Simulation summary

## zinc manganese oxide (Zn2MnO3) [Pmc21]
DFT (r2SCAN) results
shear modulus: 33 GPa
Young's modulus: 93 GPa

## Ir5Zn2GaAl2 [P4/mmm]
DFT (PBEsol) results
shear modulus: 115 GPa
Young's modulus: 299 GPa

## actinium cobalt silicide (AcCoSi) [P213]
DFT (r2SCAN) results
shear modulus: 35 GPa
Young's modulus: 94 GPa

## Hf6BSb2 [P-62m]
DFT (r2SCAN) results
shear modulus: 83 GPa
Young's modulus: 207 GPa

## magnesium aluminum tin telluride (Mg3Al2SnTe8) [P-4]
r2SCAN+rVV10 results
shear modulus: 15 GPa
Young's modulus: 38 GPa

## AlB2-type HfB2 [P6/mmm]
DFT (r2SCAN) results
shear modulus: 253 GPa
Young's modulus: 572 GPa
measured: shear modulus 223 GPa (ceramic), Young's modulus 500 GPa (polycrystal)

## ErIr3B2 [P6/mmm]
DFT (r2SCAN) results
shear modulus: 136 GPa
Young's modulus: 350 GPa

## Y3Si2Te2 [P-6m2]
r2SCAN+rVV10 results
shear modulus: 43 GPa
Young's modulus: 109 GPa

## TlSrInO4 [P21/m]
DFT (r2SCAN) results
shear modulus: 56 GPa
Young's modulus: 146 GPa

## neodymium magnesium silicide (NdMg2Si2) [P4/mmm]
DFT (r2SCAN) results
shear modulus: 54 GPa
Young's modulus: 129 GPa

## Cd9O2S7 [P-4m2]
r2SCAN+rVV10 results
shear modulus: 17 GPa
Young's modulus: 47 GPa

## CdGeN2 [Pna21]
DFT (r2SCAN) results
shear modulus: 76 GPa
Young's modulus: 196 GPa

## scandium copper oxide (Sc3CuO) [Pm-3m]
DFT (r2SCAN) results
shear modulus: 74 GPa
Young's modulus: 182 GPa

## GeSi2O6 [C2]
DFT (r2SCAN) results
shear modulus: 38 GPa
Young's modulus: 88 GPa

## L12 Cu3Al [Pm-3m]
DFT (r2SCAN) results
shear modulus: 49 GPa
Young's modulus: 132 GPa
measured: Cu3Al (bcc, Im-3m): Young's modulus 81.4 GPa (polycrystal, 873 K)

## Ta6C5 [C2/m]
DFT (r2SCAN) results
shear modulus: 183 GPa
Young's modulus: 452 GPa

## zinc scandium nitride (ZnSc4N3) [P63/mmc]
DFT (r2SCAN) results
shear modulus: 75 GPa
Young's modulus: 191 GPa

## Ti4Ta9V5Ge6C12 [P3m1]
DFT (r2SCAN) results
shear modulus: 131 GPa
Young's modulus: 328 GPa

## Ba2CdSiF2 [P63/mmc]
r2SCAN+rVV10 results
shear modulus: 30 GPa
Young's modulus: 76 GPa

## NaY13Mg4Zr2Os2Rh18 [P4/mmm]
DFT (r2SCAN) results
shear modulus: 48 GPa
Young's modulus: 126 GPa

## Zr2Si [I4/mcm]
DFT (r2SCAN) results
shear modulus: 95 GPa
Young's modulus: 230 GPa

## LaOBr [P4/nmm]
r2SCAN+rVV10 results
shear modulus: 35 GPa
Young's modulus: 87 GPa

## β-MgPd3 [Pm-3m]
DFT (r2SCAN) results
shear modulus: 41 GPa
Young's modulus: 113 GPa

## CdIn3GeN5 [C2221]
DFT (r2SCAN) results
shear modulus: 62 GPa
Young's modulus: 162 GPa